First-principles data

| crystal | symmetry | case | theory | remark | result | experiment |
|---|---|---|---|---|---|---|
| α-Ti | P63/mmc | at 15 GPa | MEAM (force field) | without LO-TO splitting | highest optical phonon frequency at Γ 311 cm^-1 | - |
| wurtzite MgSe | P63mc | -1% biaxial strain in the (0001) plane | GLLB-SC | - | calculated VBM–CBM gap 5.1 eV | unstrained MgSe (zincblende, F-43m): band gap = 4.0 eV |
| Ni₃Hf₂S₂ | R-3m, No. 166 | - | DFT (PBEsol) | - | wavenumber of the lowest-lying optical phonon at the Brillouin zone centre (negative if imaginary) -56.00 cm^-1 | - |
| fluorite-type PtGa₂ | - | -3% (110) biaxial strain | PET-MAD-S 1.6 (machine-learned potential) | - | energy relative to the unstrained structure 9.696 meV/atom; average in-plane normal stress (+ tensile, − compressive) -3.584 GPa | - |
| LuRu₂Si₂ | I4/mmm, No. 139 | - | optB88-vdW | - | electronic density of states near the Fermi level (within about 0.2 eV) 0.500 states/eV per atom | - |
| villiaumite (NaF) | - | ε_[110] = -2%, uniaxial | PET-OMat-S+D3(BJ) (machine-learned potential) | - | energy relative to the unstrained structure 1.235 meV/atom; uniaxial stress (tension positive) -1.622 GPa | - |
| rock-salt SrTe | Fm-3m | - | DFT (PBE) | - | calculated VBM–CBM gap 1.7 eV | smallest direct gap = 3.6 eV (optical spectroscopy) |
| layered LiRhO₂ | R-3m, No. 166 | - | DFT (PBEsol) | - | bulk modulus 132 GPa | - |
| zinc-blende ZnS | F-43m | at 3 GPa | r2SCAN meta-GGA | - | directionally averaged hole effective mass (harmonic mean) 0.395 m_e | ZnS (zincblende, F-43m) at ambient pressure: hole mass = 0.59 m_e (300 K) |
| ordered In₀.₅Ga₀.₅P | P3m1, No. 156 | ε_[0001] = +1.2%, uniaxial | HSE06@PBE | - | calculated VBM–CBM gap 1.4 eV | In0.5Ga0.5P (phase not stated): band gap = 1.83 eV (p-type layer in tandem cell) |
| ordered Zr₀.₅Ti₀.₅N | P-6m2, No. 187 | - | r2SCAN meta-GGA | - | wavenumber of the lowest-lying optical phonon at the Brillouin zone centre (negative if imaginary) 205.2 cm^-1; ρ_ph(300 K) in the ab plane 31.13 μΩ cm; e-ph resistivity at 300 K (I ∥ c) 12.30 μΩ cm; dimensionless electron–phonon coupling λ_el-ph 0.388; mean free path of electrons at 300 K 7.859 nm | - |
| fcc Ag | - | -0.75% (001) biaxial strain | DFT (PBE) | - | cell volume per atom 18 A^3/atom | unstrained Ag (Fm-3m): volume = 17.05 Å³/atom (293 K, diffraction) |
| VTaCN | P-6m2 | - | SevenNet-0 (machine-learned potential) | - | formation enthalpy -0.7 eV per atom | - |
| Cu₂RhPt | I4/mmm, No. 139 | - | DFT (PBEsol) | - | bulk modulus 223 GPa | - |
| B2 CaCd | Pm-3m | - | DFT (PBE) | doubtful | mean magnitude of the group velocity on the Fermi surface 6.481 10⁵ m/s | - |
| Ta2NbRu3 | P4/mmm | - | PET-OMAD-S (machine-learned potential) | - | bulk modulus 225 GPa | - |